First-principles data

rhombohedral ordered Sc0.5In0.5N (space group R-3m) was studied in DFT-PBEsol, where its lattice constant a equals 3.248 Å, its unit-cell edge length c equals 15.55 Å, its ρ_calc equals 6.583 g/cm^3, its average nearest-neighbor distance equals 2.261 Å and its average distance from In to its 6 nearest neighbors equals 2.319 Å.
The Nb_i (q = 0) defect in cubic Nb (space group Im-3m) (32-atom cell, chemical potentials of the pure elements) was studied in DFT-PBEsol, where its formation energy equals 5.20 eV.
Within DFT-PBE, the V_O (q = 0) defect (next to 2 Mg and 2 Si) in rhombohedral MgSiO3 (space group R32) (40-site supercell) is found to have a calculated widest DOS gap near the Fermi level E_F of 2.765 eV and a calculated occupied-unoccupied gap of 2.765 eV. In experiments on undoped MgSiO3 (enstatite, Pbca), the band gap is 8.8 eV (300 K, normal-incidence specular reflectance).
The Ge_Si defect (site 2 of 2) in kyanite (Al2SiO5) (sublattice concentration 1/4) was studied in DFT-r2SCAN, where its lattice constant a equals 5.587 Å, its b lattice parameter equals 7.160 Å, its unit-cell edge length c equals 7.891 Å, its mean distance between the dopant and its 4 nearest neighbours equals 1.746 Å and its ΔV/V (per-atom volumes) equals 1.382 %.
Within DFT (LDA), a nanosheet of rhombohedral ScSbSeTe2 (space group R3m) (number of layers: 1) (remark: doubtful) is found to have an ionisation energy of 5.86 eV.
Within PBE+D3(BJ), a sheet of CeLaTeI2 (space group R3m) (1 layer) is found to have an average nearest-neighbor distance of 3.168 Å, a thickness d from the bottommost to the topmost atom of 7.713 Å and a lattice constant a of 4.391 Å.
The (111) surface of PdPt3 (space group Pm-3m) (4.6 Å film) was studied in DFT-PBE, where its surface energy equals 1.52 J/m2.
the rhombohedral ZnSiPAs(11-20) surface (space group R3m) (9.7 Å thick) was studied in MS2, where its E_vac − E_F equals 4.94 eV.
the rock salt PbSe(001) surface (space group Fm-3m) (9.2 Å thick) was studied in RPBE (remark: doubtful: it includes the strain energy of another functional's geometry), where its surface energy equals 0.12 J/m2.
A nanosheet of monoclinic Sb4SSeTe4 (space group C2/m) (2-layer-thick film) was studied in PBE+D3(BJ), where its average nearest-neighbor distance equals 2.947 Å, its thickness d from the bottommost to the topmost atom equals 16.80 Å and its mean interlayer spacing ⟨d⟩ equals 9.772 Å.
the cubic CdF2(111) surface (15.9 Å thick) was studied in PBEsol+D3(BJ) (remark: doubtful: it includes the strain energy of another functional's geometry), where its surface energy equals 0.65 J/m2.
Within PBE+D3(BJ), trigonal ordered W0.5Mo0.5Se2 (space group P-3m1) is found to have a lattice constant a of 3.279 Å and a unit-cell edge length c of 25.52 Å.
Within DFT (LDA), As substituting for S in Cd3SSe2 (space group P-3m1) (1 in 4) (remark: doubtful) is found to have a density of electronic states g(E) within roughly 0.4 eV on either side of the Fermi level of 0.274 states/eV per atom.
the rhombohedral PbSnSSe(11-20) surface (space group R3m) (4.2 Å thick) was studied in HSE06@PBE, where its electron affinity equals 3.20 eV.
trigonal Pt2STe2Se (space group P3m1) was studied in PBE+D3(BJ), where its mean atomic volume equals 20.8 Å³ per atom.
Within DFT-PBEsol, 15R-ZnS (space group R3m) is found to have a lattice constant a of 3.787 Å and a unit-cell edge length c of 46.48 Å. In the lab, ZnS (R3m) shows a = 3.82, c = 46.8 Å (15R, hexagonal axes).
orthorhombic IrWO5 (space group Amm2) was studied in DFT-PBEsol, where its density of electronic states g(E) within roughly 0.4 eV on either side of the Fermi level equals 0.300 states/eV per atom.
Within rev-vdW-DF2, a thin (010)-oriented layer of CoCuSi2 (slab thickness of about 11 Å, surface indexed in the ordered cell) is found to have an E_vac − E_F of 4.22 eV.
the orthorhombic Sc2In2AlN5(010) surface (space group Imm2) (6.8 Å thick) was studied in AM05, where its electron affinity equals 2.74 eV.
A nanosheet of monoclinic Sb2GaP2As (space group Cm) (number of layers: 1) was studied in PBE+D3(BJ), where its cleavage energy equals 0.47 J/m2.
The V_Co (q = 0) defect in half-Heusler TiCoSb (24-site supercell) was studied in DFT-r2SCAN, where its total spin moment m_s of the cell equals 0.997 μB and its highest spin moment of any atom equals 0.265 μB.
Within PBE0@PBE, the V_Si (q = 0) defect (site 1 of 2) in monoclinic ordered Ge0.25Si0.75O2 (space group C2) (24-site supercell) is found to have a calculated occupied-unoccupied gap of 3.186 eV, a total spin moment m_s of the cell of 4 μB and a highest spin moment of any atom of 0.587 μB.
Within MACE-MPA-0 (machine-learned potential), the rhombohedral PbSn(11-20) surface (space group R-3m) (8.5 Å thick) is found to have a surface energy of 0.29 J/m2.
Within DFT-PBE, the Cd_Al defect in rhombohedral NiAl (space group R-3m) (sublattice concentration 1/16) is found to have a ΔE_sub of 1.61 eV.
Within DFT-PBEsol, cubic BaHg (space group Pm-3m) is found to have a mean atomic volume of 34.1 Å³ per atom.
Within DFT-r2SCAN, the (11-20) surface of Y2Sc2Si3 (space group P-6m2) (4.7 Å film) is found to have an electron affinity of 3.29 eV.
Within WC, rhombohedral MgAg (space group R-3m) is found to have a density of electronic states g(E) within roughly 0.2 eV on either side of the Fermi level of 0.318 states/eV per atom.
Within DFT (LDA), the orthorhombic FeCoB2(010) surface (space group Pmc2_1) (11.8 Å thick) is found to have an E_vac − E_F of 4.97 eV.
trigonal ordered Cd0.5Zn0.5Se (space group P3m1) was studied in HSE06@PBE, where its calculated lowest direct bandgap equals 1.754 eV. Experimentally, Cd0.5Zn0.5Se (alloy, F-43m) has a band gap of 2.1 eV (experimental value quoted from Adachi's 2009 compilation).
the m-HfO2(001) surface (5.2 Å thick) was studied in DFT-PBEsol (remark: doubtful: the cells may differ in a second way, such as a distortion that only some of them made, so their differences needn't come from the stated change), where its electron affinity equals 2.80 eV. Experimentally, HfO2 (phase not stated) has an electron affinity of 2.5 eV.
LiFeVO4 (space group Cmcm) was studied in DFT-PBEsol, where its mean atomic volume equals 10.5 Å³ per atom.
Within DFT-PBE, the Cu_i (q = 0) defect in spinel ZnIn2O4 (28-atom cell, chemical potentials of the pure elements) is found to have a formation energy of 2.64 eV.